When AuNa2O3Y (space group P4/mmm, No. 123) is calculated with r2SCAN+rVV10, the calculated density is 6.63 g/cc, the signed distance to the hull of all other phases (positive above) is 45 meV atom⁻¹ and the cohesive energy is 4.84 eV/atom.

We ran r2SCAN on Co2Fe3Th (space group P6/mmm, No. 191) and found that its net spin moment is 1.68 Bohr magnetons per atom.

We ran r2SCAN on RbSrBiF6 (space group P-6) and found that its ΔE_f is -3.25 eV/atom.

We ran r2SCAN+rVV10 on NaInS2 (space group P2) and found that its volume per atom is 20.5 Å3/atom. In experiments on NaInS2 (R-3m), the volume is 20.76 Å³/atom (diffraction).

We ran r2SCAN on AgLiMnTe2 (space group Fdd2, No. 43) and found that its calculated density is 5.20 g/cc, its signed distance to the hull of all other phases (positive above) is 39 meV atom⁻¹ and its cohesive energy is 3.03 eV/atom.

When AlBiF6 (space group P4122, No. 91) is calculated with PBE0, the ΔE_f is -3.04 eV/atom.

We ran r2SCAN+U on yttrium borate (YBO3) (space group Pnma, No. 62) and found that its ΔE_f is -3.42 eV/atom.

We ran PBE on CaMgPb (space group Pnma) and found that its ΔE_f is -0.45 eV/atom.

When Ga2LaRu3 (space group P6/mmm, No. 191) is calculated with r2SCAN, the largest local moment is 0.87 Bohr magnetons, the net magnetization is 0.26 T, the Fermi-level spin polarization magnitude is 18 % and the energetic preference for ferromagnetism over the lowest-lying alternative ordering is 11 meV per magnetic atom.

When graţianite (Bi2MnS4) is calculated with r2SCAN+rVV10, the calculated density is 6.11 g/cc, the signed distance to the hull of all other phases (positive above) is -2 meV atom⁻¹ and the cohesive energy is 3.62 eV/atom.

We ran r2SCAN+rVV10 on La2PbS4 (space group I-42d, No. 122) and found that its ΔE_f is -2.00 eV/atom.

We ran PBE on Cs3LiS5V (space group C2/m, No. 12) and found that its calculated density is 2.94 g/cc, its signed distance to the hull of all other phases (positive above) is 27 meV atom⁻¹ and its cohesive energy is 3.62 eV/atom.

When MnTe2 (space group Pa-3) is calculated with PBE, the largest local moment is 3.22 Bohr magnetons, the net magnetization is 0.00 T, the Fermi-level spin polarization magnitude is 0.0 % and the energetic preference for ferromagnetism over the lowest-lying alternative ordering is -13 meV per magnetic atom. When MnTe2 (Pa-3) is measured, the ordered moment is 5 μB (cubic, for Mn, 4.2 K).

We ran PBE on CCr2Fe (space group Pnma, No. 62) and found that its calculated density is 7.51 g/cc, its signed distance to the hull of all other phases (positive above) is 29 meV atom⁻¹, its cohesive energy is 5.31 eV/atom and its electronic density of states at the Fermi level N(E_F) is 0.90 per eV per atom.

We ran r2SCAN+rVV10 on Mn2O3 (space group C2/c) and found that its calculated density is 5.20 g/cc. Measurements on Mn2O3 (Ia-3) find a density of 4.82 g/cm³ (specific gravity).

We ran PBE on B2 CuZr and found that its theoretical bandgap is 0.00 eV.

We ran r2SCAN+U, with Eu²⁺ and U = 5 eV on EuLiP (space group P63/mmc, No. 194) and found that its r2SCAN+U bandgap with 4f electrons treated as valence is 0.17 eV.

We ran r2SCAN on Li2O6SiTe (space group R3, No. 146) and found that its ΔE_f is -2.05 eV/atom.

We ran r2SCAN+rVV10 on Be2C2W (space group P63/mmc, No. 194) and found that its net spin moment is 0.00 Bohr magnetons per atom.

We ran r2SCAN on PdSnTi (space group P-62m, No. 189) and found that its calculated density is 8.56 g/cc, its signed distance to the hull of all other phases (positive above) is 163 meV atom⁻¹, its cohesive energy is 4.49 eV/atom and its electronic density of states at the Fermi level N(E_F) is 0.66 per eV per atom.

When AgHgSCl (space group Pbam) is calculated with r2SCAN+rVV10, the calculated density is 6.49 g/cc, the signed distance to the hull of all other phases (positive above) is -18 meV atom⁻¹ and the cohesive energy is 2.56 eV/atom.

When cobalt manganite (CoMn2O4) (space group P2/m, No. 10) is calculated with r2SCAN+rVV10, the net spin moment is 0.14 Bohr magnetons per atom. In experiments on CoMn2O4 (spinel), the saturation moment per atom is 0.014 μB (4 K).

We ran r2SCAN+rVV10 on Ag2Br6Ni (space group R-3, No. 148) (spin polarisation off) and found that its theoretical smallest direct gap is 0.25 eV.

When lithium manganese(III) oxide (LiMnO2) (space group Cm, No. 8) is calculated with r2SCAN+U+rVV10, the theoretical bandgap is 1.80 eV.